Calculated properties

## SnAlNaP₂ (space group #160)
DFT-HSE06 results
theoretical minimum direct band gap: 2.56 eV

## Th2GeC (space group R-3m)
DFT-r2SCAN results
density: 9.72 g/cm3
E_hull (compound itself excluded from the hull): 108 meV per atom
crystal binding energy relative to isolated atoms: 6.40 eV/atom
total DOS at the Fermi energy: 0.37 per eV per atom

## Ni₅Pr (space group #191)
DFT-r2SCAN results
volume per atom: 13.9 Å³/atom
measured: volume = 14.12 Å³/atom (diffraction)

## In₂BaSiSe₂S₄ (space group #43)
HSE06+D3 results
net magnetic moment μ: 0.00 μ_B/atom

## Ta4Co8Ga3Al (space group Pm-3m)
DFT-r2SCAN results
highest magnetic moment on any atom: 1.16 μ_B
μ_0M_s: 0.45 T
magnitude of the spin polarisation of the Fermi-level density of states: 100 %
energy advantage of parallel spin alignment over the best alternative arrangement: 131 meV per magnetic atom

## CaY2S4 (space group Fd-3m)
DFT-r2SCAN results
net magnetic moment μ: 0.00 μ_B/atom

## CsSbSe₂ (space group #2)
r²SCAN+rVV10 results
elastic shear modulus: 9 GPa
modulus of elasticity: 24 GPa

## SnNbNi₂ (space group #225), (221)-oriented surface, no spin
DFT-r2SCAN results
vacuum work function: 4.60 eV